Formula  Space group  Case  Theory  Result  measured
cubic Cs$_2$MnBr$_6$  Fm-3m  $\mathrm{Nb_{Mn}}$, 1 in 4  PBEsol  calculated largest gap near E$_F$ 0.612 eV; calculated energy gap between occupied and unoccupied states 0.000 eV  -
triclinic Ge$_2$Bi$_3$SbTe$_8$  P1  neutral $\mathrm{Ge_{Te}}$ (site 8 of 8), 28-atom cell  HSE06  calculated largest gap near E$_F$ 0.546 eV; calculated energy gap between occupied and unoccupied states 0.000 eV  -
InGaO$_3$ II  -  $\mathrm{P_{Ga}}$, 16.7% P  WC  calculated largest gap near E$_F$ 1.008 eV; calculated energy gap between occupied and unoccupied states 0.000 eV  undoped InGaO3 (β-Ga2O3 type, C2/m): band gap 3.3 eV (approximate)
orthorhombic Mg$_3$CdO$_4$  Cmmm  -  DD-RSH-CAM  calculated largest gap near E$_F$ 5.622 eV; calculated energy gap between occupied and unoccupied states 5.622 eV  -
orthorhombic Cu$_2$CdSiS$_4$  Pmn2$_1$  $\mathrm{Ca_{Cu}}$, 1 in 8  TM  calculated largest gap near E$_F$ 0.935 eV; calculated energy gap between occupied and unoccupied states 0.000 eV  undoped Cu2CdSiS4 (Pmn21): optical gap 2.52 eV (at an unstated temperature, by diffuse reflectance spectroscopy)
monoclinic Ag$_2$Al$_2$STe$_3$  C2  $\mathrm{Sb_{S}}$, 1 in 6  HSE06  calculated largest gap near E$_F$ 1.032 eV; calculated energy gap between occupied and unoccupied states 0.714 eV; net spin magnetic moment per cell 1 Bohr magnetons; maximum site-projected spin moment 0.365 Bohr magnetons  -
monoclinic Ga$_2$Al$_4$AsSb$_5$  C2  -  PBEsol  calculated largest gap near E$_F$ 0.693 eV; calculated energy gap between occupied and unoccupied states 0.693 eV  -
tetragonal CdIn$_2$SiAs$_4$  I-42m  neutral $\mathrm{In_{Si}}$, 32-atom cell  HSE06  calculated largest gap near E$_F$ 0.849 eV; calculated energy gap between occupied and unoccupied states 0.000 eV  -
hexagonal thallium monobromide  P6$_3$/mmc  $\mathrm{Zn_{Tl}}$, 1 in 18  GW (G0W0 from r²SCAN)  calculated largest gap near E$_F$ 1.558 eV; calculated energy gap between occupied and unoccupied states 1.457 eV  undoped TlBr (CsCl type, Pm-3m): band gap 2.68 eV (indirect)
cubic RbVN$_2$  Fd-3m  -  DSH  calculated largest gap near E$_F$ 1.500 eV; calculated energy gap between occupied and unoccupied states 1.500 eV  -
AgAlO2  P63/mmc  -  PBEsol+U  calculated largest gap near E$_F$ 1.495 eV; calculated energy gap between occupied and unoccupied states 1.495 eV  AgAlO2 (β, cristobalite type): band gap 2.95 eV
tetragonal MgGa$_2$SiN$_4$  I-42m  $\mathrm{Cd_{Ga}}$, 1 in 10  RS-DDH  calculated largest gap near E$_F$ 3.234 eV; net spin magnetic moment per cell 1 Bohr magnetons; maximum site-projected spin moment 0.146 Bohr magnetons  -
NaIrS2  R-3m  neutral Na vacancy, 28-atom cell  HSE06  calculated largest gap near E$_F$ 2.118 eV; calculated energy gap between occupied and unoccupied states 0.000 eV  -
trigonal Na$_2$LiRhH$_6$  P-3m1  neutral $\mathrm{Li_{Na}}$, 60-atom cell  GW (G0W0 from PBEsol)  calculated largest gap near E$_F$ 4.653 eV; calculated energy gap between occupied and unoccupied states 4.653 eV  -
cubic Hf$_3$SiO$_8$  P-43m  neutral $\mathrm{V_{O}}$ (3-fold site), 48-atom cell  r²SCANh  calculated largest gap near E$_F$ 2.927 eV; calculated energy gap between occupied and unoccupied states 2.613 eV  -
rhombohedral Na$_4$RuH$_6$  R-3c  -  HSE06  calculated largest gap near E$_F$ 3.448 eV; calculated energy gap between occupied and unoccupied states 3.448 eV  -